Computed values

Crystal	Space group	Case	Theory	Remark	Result	expt.
ordered Cd0.5Zn0.5Te (110)	Pmc21	3.8 Å slab	PBEsol+D3(BJ)	-	ionization potential (IP) 5.5 eV	-
LaMnSbO6 (11-20)	P312	5.1 Å slab	TASK	-	ionization potential (IP) 6.4 eV	-
LiScAs2O7	C2	-	DFT-HSE06	-	theoretical largest Eg near the Fermi energy 5.975 eV; theoretical E_gap (HOMO-LUMO) 5.975 eV	-
lonsdaleite germanium	-	Fe_Ge, 1 in every 48 substituted	DFT-r2SCAN	-	a-axis lattice constant 3.983 Å; length of lattice vector c 6.586 Å; average nearest-neighbor distance at the 4-coordinate dopant site 2.301 Å; change in average atomic volume -0.722 %	-
Co2AsTe2	P63/mmc	two-dimensional structure, layer count 1	rVV10	-	enthalpy of formation -0.1 eV/atom	-
Cu4Zn8Sn	C2/m	Al substituting for Zn (14-fold site), 1 in 16	DFT-PBEsol	-	substitutional energy -0.1 eV	-
ordered CaMg0.5Zn0.5Bi2	I-4m2	-	DFT-r2SCAN	-	a-axis lattice constant 4.499 Å; length of lattice vector c 22.77 Å	-
HfW3N2	P4mm	neutral V_W (site 2 of 3), 24-site supercell, all Δμ = 0 relative to the elemental phases	optPBE-vdW	doubtful: it includes the strain energy of another functional's geometry	formation energy E_f 2.2 eV	-
CsRb2Cr3Se6	Cm	-	r2SCAN+rVV10	-	cell volume per atom 25 Å³ per atom	-
FePt3Cu2	Cmmm	-	DFT-PBEsol	-	cell volume per atom 13 Å³ per atom	-
CdPbS2	C2/m	-	DFT-PBEsol	-	GH 28.57 GPa; Young's modulus E in the Hill approximation 75.07 GPa; Poisson's ratio (Hill) 0.314; polycrystalline longitudinal elastic wave velocity vl 3.871 km s⁻¹; aggregate shear-wave velocity VS 2.016 km s⁻¹; θD from the mean sound velocity 237.3 K	-
Co4PdNi2	Cm	-	DFT-r2SCAN	-	DOS within ~0.4 eV of EF 0.993 states/eV per atom; spin polarization around the Fermi energy -71.18 %; maximum local spin moment 1.998 Bohr magnetons	-
V5Ga3	I-4m2	(100) surface, 3.6 Å film	DFT-HSE06	-	DOS within ~0.2 eV of EF 0.352 states/eV per atom	-
lithium magnesium nitride	F-43m	neutral V_Li, 48 atoms/cell	DFT-HSE06	-	theoretical largest Eg near the Fermi energy 3.554 eV; theoretical E_gap (HOMO-LUMO) 0.000 eV	undoped LiMgN (alloy, Fm-3m): band gap 3.2 eV (photoacoustic spectroscopy)
CoPt5	P-62m	(10-10) surface, 16.4 Å film	WC	-	vacuum work function 5.2 eV	-
Rb2PoCl6	I4/m	-	DFT-PBEsol	-	enthalpy of formation -1.4 eV/atom	-
CsMgTlCl6	P312	(11-20) surface, 9.9 Å film	DFT-HSE06	-	theoretical minimum direct energy gap 3.180 eV	-
GeSi5	P-6m2	neutral Si vacancy (site 4 of 5), 48-atom cell, Ge-rich	DFT-r2SCAN	doubtful: the cell, or its vacuum, may be too small for this result	formation energy E_f 2.9 eV	-
Co3PdNi2	P3m1	-	DFT-PBEsol	-	bulk elastic modulus 227 GPa	-
ordered W0.5Mo0.5S2	Cmm2	two-dimensional structure, 2-layer stack	PET-MAD-S 1.6+D3(BJ) (machine-learned potential)	-	cleavage energy 0.5 J/m2	-
IrPt3 (100)	P4/nmm	8.2 Å slab	DFT-HSE06	-	theoretical E_gap 0.0 eV	-
Pb3ZnSTe3 (010)	Amm2	11.8 Å slab	DFT-r2SCAN	-	ionization potential (IP) 5.0 eV	-
full-Heusler MnCu2In (110)	-	4.3 Å slab	AM05	-	theoretical E_gap 0.0 eV	-
BaSi4O9	P-6c2	-	MS1	doubtful: it includes the strain energy of another functional's geometry	enthalpy of formation -3.0 eV/atom	-
SbSe2	C2/m	sheet, 1 layer	HSE06+D3	-	theoretical minimum direct energy gap 2.314 eV	-
ZrTaSn2Se8	P2/m	two-dimensional structure, 2-layer stack	rMS-RPBEl	doubtful: the cells may differ in a second way, such as a distortion that only some of them made, so their differences needn't come from the stated change	vacuum work function 5.4 eV	-
HfW2MoSi7As	Cmmm	well-separated dopants	DFT-r2SCAN	doubtful	pair binding energy (negative = bound) 0.113 eV	-
SrNi2Si2N	I4/mmm	-	vdW-DF	-	DOS within ~0.4 eV of EF 0.357 states/eV per atom	-
platinum disulfide	R-3m	two-dimensional structure, 2-layer stack	r2SCAN+D3(BJ)	-	cleavage energy 0.4 J/m2	-
Nb4Mo3Rh	Pmmm	-	OFR2	-	DOS within ~0.4 eV of EF 0.679 states/eV per atom	-
Nb5W2	I4/mmm	-	HISS	-	theoretical E_gap 0.0 eV	-
Rh4Zn3Sb	I4/mmm	(100) surface, 4.3 Å film	DFT-HSE06	-	DOS within ~0.2 eV of EF 0.553 states/eV per atom	-